Relaxed structures from a DFT study of interstitial Mn in PbSe (Fm-3m)

They can include metastable forms and reference structures, such as a clean host or a free molecule. Learned potentials proposed many of the starting structures, and made any amorphous part.

A periodic cell (MnPb27Se27, charge +3, atomic moments summing to 2.1 μB), relaxed in r2SCAN+rVV10 with forces of up to 0.11 eV/Å left:
55
Lattice="9.2109 0 -9.2109 0 9.2109 -9.2109 9.2109 9.2109 0" pbc="T T T"
Pb 15.349 18.406 -15.358
Se 9.215 9.196 -15.343
Se 15.277 15.282 -15.279
Se 12.4 12.464 -15.235
Mn 13.81 13.896 -13.767
Se 15.259 12.436 -12.369
Se 9.295 6.127 -12.295
Se 12.287 9.112 -12.282
Pb 9.215 9.209 -12.282
Se 6.142 9.298 -12.28
Pb 6.142 12.273 -12.287
Se 9.16 12.302 -12.281
Se 12.326 15.32 -12.333
Pb 9.209 15.362 -12.266
Pb 6.359 6.343 -12.075
Pb 12.082 12.014 -12.096
Se 12.305 6.125 -9.29
Se 6.14 12.294 -9.265
Se 9.219 3.095 -9.211
Pb 9.21 6.164 -9.211
Se 3.083 9.2 -9.211
Pb 6.144 9.205 -9.206
Se 9.214 9.215 -9.211
Pb 12.273 9.205 -9.224
Se 15.347 9.199 -9.207
Pb 15.362 12.245 -9.191
Pb 9.207 12.268 -9.214
Se 12.294 12.298 -9.165
Se 9.223 15.341 -9.21
Pb 6.159 15.359 -9.214
Pb 12.264 15.36 -9.216
Se 6.134 6.115 -9.133
Pb 12.07 6.343 -6.366
Pb 6.323 12.026 -6.327
Se 6.174 3.038 -6.171
Pb 9.183 3.034 -6.157
Se 3.033 6.198 -6.168
Pb 3.055 9.184 -6.159
Pb 9.195 9.205 -6.154
Pb 12.265 12.272 -6.157
Pb 9.207 15.352 -6.162
Pb 6.116 6.095 -6.128
Se 9.136 6.125 -6.127
Se 6.14 9.096 -6.135
Se 12.284 9.292 -6.141
Se 9.267 12.297 -6.134
Pb 3.093 6.107 -3.099
Pb 6.149 9.187 -3.064
Se 9.217 9.205 -3.079
Pb 12.28 9.208 -3.077
Pb 9.23 12.253 -3.071
Se 3.044 3.065 -3.04
Se 6.174 6.194 -3.029
Pb 3.055 3.037 -0.029
Pb 9.209 9.204 -0.005

A periodic cell (MnPb27Se27, charge +3, atomic moments summing to 3.8 μB), relaxed in r2SCAN+rVV10:
55
Lattice="9.2109 0 -9.2109 0 9.2109 -9.2109 9.2109 9.2109 0" pbc="T T T"
Pb 15.374 15.371 -18.41
Pb 9.213 6.158 -15.358
Se 9.219 9.209 -15.326
Se 12.347 12.406 -15.288
Se 15.303 15.323 -15.269
Mn 13.841 13.838 -13.79
Se 9.305 6.151 -12.269
Se 12.315 9.131 -12.275
Pb 9.227 9.233 -12.282
Pb 15.378 9.223 -12.256
Se 9.187 12.32 -12.263
Se 15.334 12.402 -12.297
Se 12.363 15.324 -12.33
Pb 9.226 15.373 -12.257
Se 6.174 9.294 -12.248
Pb 12.077 12.026 -12.094
Pb 6.395 6.38 -12.031
Se 12.313 6.145 -9.272
Pb 9.212 0.019 -9.21
Pb 6.152 3.041 -9.181
Se 9.232 3.108 -9.192
Pb 3.066 6.157 -9.21
Pb 9.227 6.154 -9.194
Se 3.097 9.209 -9.204
Pb 6.14 9.231 -9.197
Se 9.232 9.21 -9.191
Pb 12.283 9.219 -9.223
Se 15.367 9.21 -9.182
Se 6.159 12.316 -9.236
Pb 9.209 12.272 -9.211
Se 12.305 12.315 -9.165
Se 9.232 15.357 -9.192
Se 6.155 6.147 -9.119
Pb 12.056 6.358 -6.369
Pb 6.329 12.028 -6.344
Pb 9.177 3.038 -6.156
Pb 3.041 9.209 -6.168
Pb 6.134 0.012 -6.136
Se 6.161 3.077 -6.122
Pb 6.113 6.111 -6.098
Se 9.149 6.146 -6.11
Se 3.06 6.186 -6.149
Se 6.147 9.127 -6.108
Pb 9.199 9.219 -6.141
Se 12.288 9.292 -6.136
Se 9.26 12.317 -6.118
Pb 12.272 12.28 -6.15
Pb 3.076 0.013 -3.078
Pb 0.028 3.044 -3.061
Se 3.088 3.082 -3.051
Pb 6.137 3.083 -3.075
Pb 3.117 6.116 -3.095
Se 9.241 9.213 -3.056
Se 6.186 6.184 -3.026
Pb 3.055 3.039 -0.033

A periodic cell (MnPb27Se27, charge +1), relaxed in r2SCAN+rVV10:
55
Lattice="9.2109 0 -9.2109 0 9.2109 -9.2109 9.2109 9.2109 0" pbc="T T T"
Pb 12.297 12.266 -18.381
Pb 12.272 9.22 -15.358
Pb 9.197 12.218 -15.376
Pb 15.316 18.32 -15.352
Se 9.226 9.161 -15.343
Se 12.436 12.38 -15.264
Se 15.214 15.13 -15.201
Mn 13.494 14.086 -13.522
Se 15.255 12.431 -12.426
Se 9.31 6.134 -12.292
Pb 12.271 6.154 -12.287
Pb 9.173 9.2 -12.315
Se 12.311 9.203 -12.268
Pb 15.329 9.232 -12.303
Se 6.157 9.277 -12.277
Se 9.187 12.285 -12.285
Pb 18.365 12.276 -12.314
Pb 12.118 12.1 -12.151
Se 12.283 15.517 -12.201
Pb 6.303 6.235 -12.1
Se 6.165 12.234 -9.287
Se 9.241 3.049 -9.219
Pb 9.18 6.109 -9.223
Se 12.346 6.132 -9.24
Se 3.102 9.194 -9.195
Pb 6.129 9.182 -9.21
Se 9.237 9.171 -9.203
Pb 12.279 9.195 -9.207
Se 15.38 9.167 -9.201
Pb 9.205 12.237 -9.23
Pb 15.354 12.227 -9.224
Se 12.309 12.277 -9.191
Pb 6.142 15.306 -9.176
Se 9.261 15.308 -9.214
Pb 3.047 6.116 -9.144
Se 6.165 6.089 -9.115
Pb 12.051 6.213 -6.316
Se 6.214 2.917 -6.206
Pb 9.167 9.169 -6.17
Pb 6.206 12.164 -6.219
Pb 12.267 12.278 -6.151
Pb 9.145 15.295 -6.157
Pb 6.088 6.075 -6.118
Se 9.125 6.087 -6.128
Se 3.002 6.177 -6.119
Se 6.151 9.062 -6.13
Se 12.297 9.229 -6.127
Se 9.301 12.231 -6.145
Pb 3.043 0.087 -3.085
Pb 6.127 3.083 -3.076
Pb 9.136 6.12 -3.09
Se 9.236 9.203 -3.07
Se 3.045 3.119 -3.041
Se 6.174 6.219 -2.973
Pb 9.206 9.179 -0.026

A periodic cell (MnPb27Se27, charge +1, atomic moments summing to 4.1 μB), relaxed in r2SCAN+rVV10:
55
Lattice="9.2109 0 -9.2109 0 9.2109 -9.2109 9.2109 9.2109 0" pbc="T T T"
Se 9.214 9.216 -15.339
Se 12.351 12.368 -15.282
Se 15.328 15.294 -15.301
Mn 13.83 13.893 -13.801
Se 9.307 6.13 -12.294
Se 12.294 9.138 -12.276
Pb 9.204 9.2 -12.3
Se 6.15 9.313 -12.272
Se 9.161 12.268 -12.276
Se 15.308 12.366 -12.327
Se 12.333 15.294 -12.302
Pb 12.063 12.064 -12.083
Pb 6.392 6.371 -12.031
Se 12.3 6.133 -9.279
Se 6.147 12.267 -9.262
Se 9.218 3.073 -9.205
Pb 9.205 6.141 -9.217
Se 3.085 9.216 -9.208
Pb 6.124 9.2 -9.219
Se 9.222 9.226 -9.2
Pb 12.271 9.193 -9.234
Se 15.361 9.218 -9.197
Pb 9.203 12.281 -9.221
Se 12.288 12.264 -9.153
Pb 15.351 12.268 -9.208
Se 9.218 15.347 -9.205
Pb 12.264 15.347 -9.209
Se 6.13 6.131 -9.119
Pb 12.032 6.35 -6.388
Pb 6.338 12.066 -6.359
Pb 9.187 3.054 -6.158
Se 3.054 6.183 -6.155
Pb 3.042 9.195 -6.168
Pb 9.187 9.192 -6.153
Pb 15.33 9.189 -6.155
Pb 9.21 15.348 -6.159
Se 6.163 3.017 -6.148
Pb 3.082 3.108 -6.128
Pb 6.105 6.098 -6.114
Se 9.142 6.131 -6.124
Se 6.145 9.138 -6.13
Se 12.283 9.3 -6.141
Se 9.271 12.264 -6.136
Pb 6.109 3.114 -3.104
Pb 3.1 6.098 -3.104
Pb 9.201 6.144 -3.061
Pb 6.141 9.204 -3.072
Se 9.226 9.218 -3.062
Pb 12.267 9.189 -3.092
Pb 9.214 12.267 -3.071
Se 3.065 3.018 -3.049
Se 6.177 6.189 -3.038
Pb 3.055 3.055 -0.023
Pb 6.152 6.143 -0.013
Pb 9.197 9.2 -0.016

A periodic cell (MnPb27Se27, charge +5), relaxed in r2SCAN+rVV10 with forces of up to 0.11 eV/Å left:
55
Lattice="9.2109 0 -9.2109 0 9.2109 -9.2109 9.2109 9.2109 0" pbc="T T T"
Se 9.198 9.201 -15.342
Pb 15.344 18.412 -15.349
Se 15.177 15.169 -15.186
Se 12.488 12.506 -15.132
Mn 13.808 13.86 -13.805
Se 15.147 12.512 -12.48
Se 12.445 15.18 -12.435
Se 9.291 6.147 -12.301
Se 12.31 9.059 -12.297
Pb 9.231 9.211 -12.282
Pb 15.371 9.23 -12.266
Se 6.156 9.319 -12.267
Se 9.135 12.339 -12.285
Pb 6.171 12.273 -12.246
Pb 12.04 11.956 -12.052
Pb 6.393 6.423 -12.027
Se 12.312 6.129 -9.293
Se 6.133 12.338 -9.278
Pb 9.207 0.013 -9.218
Pb 6.168 3.022 -9.152
Se 9.217 3.099 -9.212
Pb 3.063 6.156 -9.19
Pb 9.208 6.152 -9.209
Se 3.085 9.201 -9.232
Pb 6.143 9.207 -9.188
Se 9.212 9.193 -9.214
Pb 12.275 9.203 -9.243
Se 15.338 9.213 -9.195
Pb 9.211 12.254 -9.209
Se 9.223 15.318 -9.213
Se 6.129 6.138 -9.129
Se 12.299 12.326 -9.142
Pb 12.034 6.422 -6.4
Pb 6.372 11.968 -6.367
Se 6.19 2.983 -6.182
Pb 9.15 3.016 -6.169
Pb 0.016 6.158 -6.156
Se 3.021 6.228 -6.178
Pb 3.039 9.182 -6.179
Se 12.274 9.316 -6.154
Pb 12.251 12.256 -6.175
Pb 6.149 6.113 -6.144
Se 9.129 6.129 -6.119
Se 6.125 9.057 -6.117
Pb 9.178 9.199 -6.149
Se 9.288 12.319 -6.133
Pb 3.064 6.113 -3.07
Pb 9.186 6.168 -3.069
Se 9.231 9.216 -3.085
Pb 12.287 9.211 -3.087
Pb 0.057 3.029 -3.049
Se 3.028 2.997 -3.021
Se 6.181 6.254 -3.023
Pb 3.046 3.01 -0.061
Pb 6.149 6.166 -0.028

A periodic cell (MnPb27Se27, charge +5, atomic moments summing to 3.8 μB), relaxed in r2SCAN+rVV10:
55
Lattice="9.2109 0 -9.2109 0 9.2109 -9.2109 9.2109 9.2109 0" pbc="T T T"
Pb 12.273 9.22 -15.361
Se 9.222 9.199 -15.346
Se 12.312 12.376 -15.324
Se 15.266 15.294 -15.264
Mn 13.805 13.772 -13.807
Se 12.362 15.31 -12.356
Se 9.291 6.146 -12.293
Se 12.281 9.119 -12.274
Pb 9.215 9.22 -12.277
Pb 15.365 9.226 -12.269
Se 6.143 9.264 -12.278
Se 9.164 12.303 -12.273
Se 15.325 12.379 -12.308
Pb 9.209 15.352 -12.272
Pb 6.37 6.343 -12.059
Pb 12.057 12.017 -12.072
Se 12.304 6.146 -9.29
Se 6.15 12.299 -9.257
Pb 6.146 3.049 -9.195
Se 9.217 3.069 -9.208
Pb 9.21 6.142 -9.21
Pb 0.005 9.206 -9.209
Se 3.079 9.203 -9.203
Pb 6.15 9.222 -9.206
Se 9.217 9.204 -9.208
Pb 12.288 9.217 -9.211
Se 15.356 9.204 -9.213
Pb 9.207 12.291 -9.213
Se 12.287 12.296 -9.175
Se 9.217 15.347 -9.21
Pb 12.264 15.349 -9.223
Pb 6.151 15.352 -9.217
Se 6.132 6.144 -9.135
Pb 12.046 6.336 -6.381
Pb 6.346 12.027 -6.36
Pb 9.183 3.048 -6.154
Se 3.05 6.159 -6.155
Pb 9.2 15.349 -6.16
Pb 6.149 0.035 -6.141
Se 6.141 3.072 -6.142
Pb 6.106 6.111 -6.118
Se 9.132 6.142 -6.121
Se 6.148 9.115 -6.14
Pb 9.21 9.216 -6.136
Se 12.289 9.256 -6.136
Se 9.249 12.297 -6.138
Pb 12.275 12.274 -6.146
Pb 3.07 0.036 -3.065
Se 3.069 3.08 -3.074
Pb 6.125 3.067 -3.085
Pb 3.1 6.109 -3.103
Se 6.159 6.165 -3.051
Se 9.209 9.204 -3.067
Pb 9.228 12.261 -3.069
Pb 3.059 3.05 -0.033

A periodic cell (MnPb27Se27, charge +2, atomic moments summing to 4.5 μB), relaxed in r2SCAN+rVV10:
55
Lattice="9.2109 0 -9.2109 0 9.2109 -9.2109 9.2109 9.2109 0" pbc="T T T"
Se 9.209 9.205 -15.336
Se 12.344 12.378 -15.291
Se 15.311 15.278 -15.297
Mn 13.823 13.837 -13.801
Se 9.276 6.139 -12.279
Se 12.294 9.129 -12.278
Pb 9.207 9.21 -12.289
Se 6.161 9.305 -12.261
Se 9.167 12.285 -12.276
Se 15.31 12.377 -12.32
Se 12.336 15.286 -12.32
Pb 9.207 15.354 -12.272
Pb 6.367 6.376 -12.058
Pb 12.064 12.048 -12.081
Se 12.293 6.14 -9.266
Se 6.149 12.283 -9.253
Se 9.216 3.077 -9.207
Pb 9.207 6.133 -9.214
Se 3.089 9.206 -9.214
Pb 6.133 9.208 -9.214
Se 9.221 9.202 -9.203
Pb 12.269 9.204 -9.225
Se 15.354 9.207 -9.194
Pb 9.206 12.27 -9.218
Se 12.289 12.281 -9.165
Pb 15.349 12.268 -9.206
Se 9.219 15.343 -9.206
Pb 12.263 15.347 -9.217
Pb 6.153 15.354 -9.216
Se 6.147 6.138 -9.148
Pb 12.057 6.359 -6.365
Pb 6.338 12.05 -6.352
Se 6.161 3.027 -6.151
Pb 9.189 3.054 -6.155
Se 3.048 6.192 -6.162
Pb 3.047 9.205 -6.167
Pb 9.193 9.203 -6.157
Pb 9.205 15.346 -6.162
Pb 3.073 3.097 -6.137
Pb 6.108 6.103 -6.12
Se 9.155 6.139 -6.131
Se 6.145 9.127 -6.129
Pb 15.332 9.192 -6.147
Se 12.276 9.297 -6.145
Se 9.258 12.281 -6.135
Se 3.061 3.03 -3.052
Pb 6.117 3.105 -3.095
Pb 3.094 6.101 -3.103
Pb 6.147 9.215 -3.068
Se 9.229 9.208 -3.071
Pb 12.275 9.194 -3.088
Pb 9.217 12.265 -3.074
Se 6.174 6.195 -3.039
Pb 3.056 3.054 -0.022
Pb 9.203 9.207 -0.013

A periodic cell (MnPb64Se64, charge +1, atomic moments summing to 4.1 μB), relaxed in r2SCAN+rVV10:
129
Lattice="-12.2813 0 12.2813 0 12.2813 12.2813 -12.2813 12.2813 0" pbc="T T T"
Pb -6.151 6.15 0.004
Pb -9.202 9.205 0.004
Pb -6.134 3.069 3.062
Se -3.073 3.068 3.068
Pb -9.207 6.145 3.108
Se -6.136 6.143 3.052
Pb -3.068 6.127 3.063
Pb -12.29 9.228 3.061
Se -9.215 9.212 3.054
Pb -6.147 9.213 3.115
Se -12.29 12.287 3.061
Pb -9.231 12.286 3.06
Pb -6.15 0.014 6.142
Pb -9.213 3.116 6.139
Se -6.14 3.066 6.137
Pb -3.07 3.068 6.126
Pb -12.244 6.144 6.144
Pb -6.132 6.128 6.126
Se -3.056 6.142 6.135
Pb -0.014 6.144 6.145
Pb -15.347 9.206 6.149
Se -12.296 9.212 6.136
Pb -9.236 9.236 6.116
Pb -3.117 9.214 6.142
Pb -6.149 12.242 6.14
Se -15.363 12.272 6.141
Pb -12.292 12.286 6.12
Se -9.213 12.301 6.138
Se -12.274 15.362 6.139
Pb -9.209 15.35 6.143
Se -9.192 6.171 6.159
Se -6.166 9.194 6.164
Pb -9.21 0.014 9.201
Pb -12.289 3.069 9.217
Se -9.214 3.065 9.212
Pb -6.148 3.119 9.202
Pb -15.347 6.15 9.2
Se -12.299 6.143 9.215
Pb -9.226 6.128 9.218
Pb -3.112 6.148 9.201
Se -6.159 6.17 9.193
Se -15.286 9.228 9.228
Pb -12.236 9.213 9.204
Se -9.186 9.194 9.186
Pb -6.122 9.236 9.228
Se -3.056 9.217 9.216
Pb -0.008 9.209 9.203
Pb -9.212 12.242 9.202
Pb -15.315 12.328 9.204
Se -12.277 12.277 9.2
Se -6.141 12.304 9.21
Pb -3.069 12.289 9.22
Se -18.412 12.351 9.221
Pb -12.326 15.315 9.205
Se -9.224 15.293 9.222
Se -15.362 15.365 9.207
Se -12.346 18.413 9.228
Pb -18.196 9.442 9.437
Pb -9.434 18.201 9.43
Pb -6.15 6.149 12.239
Pb -9.209 9.213 12.235
Pb -15.355 3.076 12.278
Se -12.282 3.068 12.278
Pb -9.225 3.067 12.282
Se -15.366 6.148 12.267
Pb -12.288 6.127 12.283
Se -9.217 6.142 12.295
Se -18.404 9.228 12.346
Pb -15.308 9.212 12.324
Se -12.268 9.204 12.27
Se -6.134 9.218 12.294
Pb -3.062 9.226 12.288
Se -21.491 12.271 12.269
Pb -18.428 12.328 12.318
Se -15.353 12.286 12.279
Pb -12.29 12.287 12.28
Se -9.207 12.275 12.272
Pb -6.131 12.29 12.282
Se -3.07 12.285 12.281
Pb -15.348 15.35 12.284
Pb -9.212 15.315 12.318
Se -18.426 15.366 12.271
Se -12.282 15.35 12.279
Se -6.142 15.368 12.269
Se -15.366 18.431 12.267
Pb -12.326 18.423 12.321
Se -9.229 18.414 12.344
Se -12.265 21.489 12.266
Pb -12.284 3.077 15.348
Pb -9.206 6.145 15.337
Pb -12.324 9.214 15.308
Se -9.223 9.22 15.28
Pb -6.148 9.209 15.342
Pb -15.352 12.286 15.342
Se -12.288 12.287 15.344
Pb -9.216 12.323 15.308
Pb -18.427 15.315 15.307
Pb -12.29 15.352 15.342
Se -18.404 18.413 15.286
Pb -15.311 18.423 15.306
Se -12.27 6.15 15.362
Se -15.363 9.204 15.363
Se -18.433 12.277 15.356
Se -6.15 12.273 15.357
Pb -3.078 12.28 15.35
Se -21.493 15.362 15.359
Se -15.354 15.35 15.35
Se -9.209 15.36 15.358
Se -12.27 18.433 15.362
Se -15.367 21.489 15.366
Pb -9.449 9.449 18.185
Pb -18.201 18.2 18.198
Se -12.353 9.218 18.409
Se -15.36 12.276 18.425
Pb -12.325 12.322 18.416
Se -9.218 12.357 18.413
Se -18.412 15.293 18.408
Pb -15.315 15.315 18.421
Se -12.275 15.36 18.423
Se -15.288 18.416 18.404
Se -21.438 18.481 18.476
Se -18.472 21.452 18.475
Mn -19.973 19.985 19.936
Se -18.487 18.49 21.426
Se -21.437 21.45 21.44
Se -12.275 12.273 21.482
Pb -18.431 15.355 21.483
Se -15.364 15.368 21.49
Pb -12.282 12.28 24.554

A periodic cell (MnPb64Se64, charge +2, atomic moments summing to 4.5 μB), relaxed in r2SCAN+rVV10:
129
Lattice="-12.2813 0 12.2813 0 12.2813 12.2813 -12.2813 12.2813 0" pbc="T T T"
Pb -6.147 6.147 0.015
Pb -9.203 9.205 0.007
Pb -3.071 0 3.073
Pb -6.129 3.064 3.068
Se -3.07 3.07 3.072
Pb -0.001 3.072 3.069
Pb -9.205 6.144 3.106
Se -6.132 6.138 3.061
Pb -3.064 6.127 3.065
Pb -12.288 9.224 3.063
Se -9.211 9.215 3.055
Pb -6.141 9.207 3.118
Se -12.281 12.282 3.07
Pb -9.224 12.287 3.062
Pb -6.146 0.012 6.148
Pb -9.212 3.109 6.14
Se -6.141 3.062 6.142
Pb -3.068 3.063 6.131
Pb -12.245 6.143 6.146
Pb -6.13 6.125 6.133
Se -3.054 6.139 6.137
Pb -0.014 6.144 6.147
Pb -15.345 9.205 6.148
Se -12.297 9.214 6.14
Pb -9.234 9.229 6.118
Pb -3.116 9.208 6.143
Pb -6.144 12.241 6.146
Se -15.361 12.269 6.147
Pb -12.29 12.287 6.127
Se -9.211 12.297 6.14
Pb -9.21 15.339 6.142
Se -12.272 15.366 6.144
Se -9.192 6.162 6.159
Se -6.166 9.193 6.17
Pb -9.204 0.012 9.205
Pb -12.283 3.064 9.222
Se -9.209 3.062 9.211
Pb -6.139 3.109 9.212
Pb -15.337 6.147 9.204
Se -12.291 6.139 9.219
Pb -9.219 6.125 9.221
Pb -3.105 6.145 9.207
Se -6.153 6.16 9.199
Se -15.28 9.228 9.228
Pb -12.233 9.208 9.211
Se -9.181 9.193 9.186
Pb -6.117 9.227 9.234
Se -3.05 9.215 9.216
Pb -0.005 9.206 9.206
Pb -9.206 12.241 9.208
Se -18.406 12.341 9.227
Pb -15.306 12.327 9.213
Se -12.269 12.271 9.207
Se -6.135 12.296 9.217
Pb -3.061 12.288 9.225
Pb -12.32 15.307 9.211
Se -9.219 15.292 9.223
Pb -6.141 15.34 9.209
Se -15.356 15.365 9.21
Se -12.34 18.408 9.233
Pb -18.186 9.435 9.446
Pb -9.432 18.196 9.432
Pb -6.145 6.145 12.247
Pb -9.207 9.208 12.236
Pb -12.279 0 12.28
Pb -15.349 3.073 12.283
Se -12.279 3.07 12.282
Pb -9.22 3.063 12.284
Se -15.364 6.145 12.268
Pb -12.286 6.127 12.287
Se -9.214 6.139 12.297
Pb -15.306 9.211 12.326
Se -12.267 9.207 12.273
Se -6.135 9.216 12.301
Se -21.486 12.269 12.271
Pb -18.419 12.327 12.327
Se -15.349 12.284 12.284
Pb -12.285 12.288 12.287
Se -9.204 12.272 12.274
Pb -6.126 12.289 12.29
Se -3.067 12.283 12.285
Pb -15.343 15.347 12.29
Pb -9.209 15.308 12.32
Se -18.423 15.365 12.276
Se -12.279 15.351 12.282
Se -6.141 15.368 12.274
Se -15.363 18.428 12.27
Pb -12.324 18.421 12.326
Se -9.228 18.409 12.345
Pb -15.341 21.505 12.29
Se -12.264 21.489 12.269
Se -18.404 9.228 12.352
Pb -9.204 6.145 15.337
Pb -12.323 9.211 15.31
Se -9.223 9.227 15.285
Pb -6.145 9.206 15.345
Pb -15.345 12.288 15.347
Pb -9.211 12.325 15.309
Pb -18.421 15.307 15.313
Pb -12.288 15.347 15.345
Se -18.399 18.407 15.293
Pb -15.307 18.421 15.309
Se -12.264 6.145 15.369
Se -15.36 9.207 15.365
Se -18.425 12.271 15.364
Se -12.28 12.283 15.352
Se -6.143 12.269 15.366
Se -21.489 15.366 15.361
Se -15.351 15.351 15.353
Se -9.207 15.364 15.36
Se -12.264 18.428 15.368
Se -15.363 21.489 15.368
Pb -9.442 9.43 18.191
Pb -18.201 18.196 18.201
Se -12.348 9.226 18.409
Se -15.359 12.272 18.429
Pb -12.324 12.324 18.421
Se -9.221 12.341 18.411
Se -18.411 15.292 18.413
Pb -15.313 15.308 18.423
Se -12.273 15.363 18.426
Se -15.288 18.409 18.405
Se -21.428 18.481 18.485
Se -18.476 21.444 18.482
Mn -19.952 19.968 19.962
Se -18.477 18.479 21.437
Se -21.431 21.444 21.438
Se -12.267 12.269 21.489
Se -15.358 15.367 21.492

A periodic cell (MnPb27Se27, charge +2, net moment 5 μB), relaxed in HSE06:
55
Lattice="9.2109 0 -9.2109 0 9.2109 -9.2109 9.2109 9.2109 0" pbc="T T T"
Pb 12.252 9.211 -15.375
Se 9.213 9.209 -15.345
Se 12.335 12.373 -15.301
Se 15.314 15.287 -15.3
Mn 13.824 13.832 -13.804
Se 9.273 6.141 -12.274
Se 12.293 9.131 -12.274
Pb 9.214 9.204 -12.301
Pb 15.353 9.22 -12.277
Se 6.165 9.294 -12.259
Se 9.167 12.281 -12.265
Se 15.319 12.371 -12.314
Se 12.334 15.29 -12.315
Pb 12.06 12.034 -12.082
Pb 6.381 6.377 -12.048
Se 12.291 6.139 -9.261
Se 6.156 12.282 -9.255
Se 9.221 3.072 -9.205
Se 6.149 6.141 -9.152
Pb 9.209 6.128 -9.216
Se 3.079 9.209 -9.209
Pb 6.125 9.209 -9.21
Se 9.221 9.204 -9.204
Pb 12.275 9.197 -9.233
Se 15.365 9.207 -9.197
Pb 18.412 9.213 -9.218
Pb 9.2 12.268 -9.218
Se 12.279 12.28 -9.163
Pb 15.354 12.264 -9.207
Se 9.219 15.347 -9.206
Pb 12.265 15.357 -9.219
Pb 12.046 6.358 -6.377
Pb 6.342 12.04 -6.363
Pb 9.189 3.048 -6.159
Pb 9.191 9.197 -6.151
Pb 15.345 9.198 -6.157
Pb 9.202 15.359 -6.156
Se 6.154 3.039 -6.139
Pb 3.079 3.09 -6.13
Pb 6.116 6.106 -6.126
Se 9.161 6.137 -6.135
Se 3.061 6.183 -6.149
Se 6.146 9.128 -6.13
Se 12.277 9.287 -6.149
Se 9.261 12.281 -6.144
Se 3.07 3.044 -3.057
Pb 6.111 3.099 -3.099
Pb 3.084 6.111 -3.096
Pb 9.208 6.149 -3.066
Se 6.16 6.187 -3.051
Se 9.225 9.21 -3.057
Pb 12.267 9.198 -3.081
Pb 9.214 12.267 -3.071
Pb 3.055 3.053 -0.02
Pb 6.147 6.149 -0.003

A periodic cell (MnPb27Se27, charge +1, net moment 6 μB), relaxed in HSE06:
55
Lattice="9.2109 0 -9.2109 0 9.2109 -9.2109 9.2109 9.2109 0" pbc="T T T"
Se 9.218 9.218 -15.339
Se 12.346 12.361 -15.289
Se 15.341 15.3 -15.314
Mn 13.833 13.895 -13.8
Se 9.292 6.138 -12.287
Pb 9.204 9.204 -12.3
Se 12.289 9.15 -12.267
Se 6.161 9.297 -12.261
Se 9.172 12.263 -12.268
Se 15.319 12.361 -12.315
Se 12.322 15.301 -12.291
Pb 9.208 15.355 -12.272
Pb 12.059 12.058 -12.08
Pb 6.404 6.377 -12.02
Se 12.296 6.138 -9.268
Se 6.154 12.263 -9.251
Se 9.219 3.074 -9.204
Pb 9.205 6.143 -9.218
Se 3.084 9.218 -9.204
Pb 6.122 9.204 -9.218
Se 9.223 9.224 -9.2
Pb 12.265 9.197 -9.233
Se 15.362 9.218 -9.199
Pb 9.203 12.277 -9.22
Se 12.284 12.262 -9.162
Pb 15.35 12.267 -9.218
Se 9.218 15.349 -9.205
Pb 12.262 15.349 -9.22
Se 6.136 6.139 -9.133
Pb 12.024 6.353 -6.397
Pb 6.342 12.058 -6.363
Pb 9.194 3.052 -6.16
Pb 3.042 9.2 -6.168
Pb 9.188 9.196 -6.158
Pb 15.329 9.179 -6.156
Pb 9.2 15.349 -6.161
Se 6.159 3.023 -6.142
Pb 3.081 3.097 -6.129
Pb 6.103 6.101 -6.114
Se 9.153 6.138 -6.128
Se 3.064 6.175 -6.146
Se 6.155 9.15 -6.134
Se 12.279 9.287 -6.145
Se 9.261 12.262 -6.14
Se 3.07 3.024 -3.054
Pb 6.106 3.107 -3.107
Pb 3.099 6.101 -3.107
Pb 6.137 9.208 -3.075
Se 9.224 9.218 -3.061
Pb 12.266 9.179 -3.093
Pb 9.204 12.267 -3.073
Se 6.166 6.179 -3.048
Pb 3.051 3.053 -0.016
Pb 6.151 6.145 -0.005
Pb 9.195 9.202 -0.016

A periodic cell (MnPb27Se27, charge +3, net moment 2 μB), relaxed in HSE06:
55
Lattice="9.2109 0 -9.2109 0 9.2109 -9.2109 9.2109 9.2109 0" pbc="T T T"
Se 9.217 9.193 -15.343
Se 12.379 12.439 -15.254
Se 15.296 15.311 -15.305
Mn 13.836 13.862 -13.772
Se 9.264 6.141 -12.292
Se 12.278 9.13 -12.271
Pb 9.213 9.223 -12.279
Se 6.151 9.259 -12.27
Pb 6.137 12.259 -12.288
Se 9.171 12.3 -12.274
Se 15.299 12.376 -12.33
Se 12.319 15.324 -12.328
Pb 9.212 15.354 -12.264
Pb 6.374 6.343 -12.059
Pb 12.076 12.014 -12.09
Se 12.299 6.145 -9.275
Se 6.149 12.295 -9.251
Pb 9.211 0.007 -9.212
Se 9.22 3.093 -9.206
Se 6.136 6.135 -9.162
Pb 9.207 6.148 -9.212
Se 3.081 9.195 -9.206
Pb 6.147 9.222 -9.207
Se 9.215 9.197 -9.211
Pb 12.271 9.222 -9.22
Se 15.35 9.191 -9.206
Pb 15.358 12.237 -9.201
Pb 9.205 12.252 -9.214
Se 12.289 12.303 -9.166
Se 9.219 15.342 -9.211
Pb 6.16 15.353 -9.216
Pb 12.256 15.354 -9.224
Pb 12.052 6.342 -6.38
Pb 6.326 12.027 -6.336
Pb 9.183 3.029 -6.155
Se 6.166 3.07 -6.152
Pb 3.055 9.201 -6.158
Pb 9.198 9.221 -6.156
Pb 12.263 12.262 -6.159
Pb 9.201 15.353 -6.171
Pb 6.112 6.112 -6.128
Se 9.15 6.144 -6.126
Se 3.059 6.19 -6.149
Se 6.15 9.126 -6.142
Pb 15.349 9.206 -6.146
Se 12.279 9.275 -6.144
Se 9.256 12.303 -6.135
Pb 3.092 6.114 -3.103
Se 6.145 6.167 -3.063
Pb 6.147 9.205 -3.066
Se 9.216 9.194 -3.075
Pb 12.278 9.208 -3.076
Pb 9.219 12.24 -3.069
Se 3.058 3.08 -3.045
Pb 3.058 3.032 -0.029
